monoclinic ZnPdGaO4 in C2/m | r²SCAN | field gradient Vzz (Zn) -2.28 ×10²¹ V/m² | field gradient's asymmetry (Zn) 0.69 | quadrupole coupling size (Zn) 6.72 MHz | highest NQR line (Zn) 1.87 MHz
cubic NaTl2RhF6 in Fm-3m | r²SCAN | bulk over shear modulus 2.29 | longitudinal sound speed 3.43 km/s | transverse sound speed 1.80 km/s | mean sound speed 2.01 km/s | Debye temperature 242 K | minimum lattice thermal conductivity 0.64 W/(m K)
tetragonal CuAu4Zn5 in P4/mmm | r²SCAN | reflectance (450 nm) 62 % | reflectance (550 nm) 63 % | reflectance (633 nm) 75 % | reflectance (650 nm) 79 %
rhombohedral K3Nd3PaS8 in R-3m | r2SCAN+rVV10 | electron density of states mass 0.51 m_e | effective density of conduction states at 300 K 9.1e+18 per cm³ | distance to the next conduction band of its spin 0.17 eV | distance to the conduction bottom of the other spin 0.07 eV | hole mass 46 m_e | hole density of states mass 8.7 m_e
tetragonal V2RhIr9 in P4/mmm | r²SCAN | states at the Fermi level 0.79 per eV per atom
monoclinic La6CoAg2N in P21/c | r²SCAN | nearest neighbours (La–N) 2.58 Å | nearest neighbours (La–Co) 2.69 Å | nearest neighbours (La–Ag) 3.15 Å
orthorhombic MoO3 | r²SCAN | r2SCAN gap without the coupling 2.32 eV [observed: band gap = 3.2 eV (orthorhombic alpha-MoO3)]
eta-phase Ti4Fe2O | r²SCAN | net moment 0.20 μB per atom
CaV4O8 in C2/m | r2SCAN+U | bulk over shear modulus 1.95 | longitudinal sound speed 6.29 km/s | transverse sound speed 3.47 km/s | mean sound speed 3.87 km/s | Debye temperature 494 K | minimum lattice thermal conductivity 1.4 W/(m K)
cubic Ra2BiFeO6 in Fm-3m | HSE | computed least direct gap 0.89 eV | computed band gap with spin-orbit coupling 0.92 eV
Sc2SiSe in P4/mmm | r²SCAN | absorption of a small sphere in water (400 to 700 nm) 16 μm²/μm³ | absorption of a small sphere in water (700 to 1350 nm) 8.3 μm²/μm³
tetragonal Yb2Pd2Cd in P4/mbm | r²SCAN | volume 21.7 Å³ per atom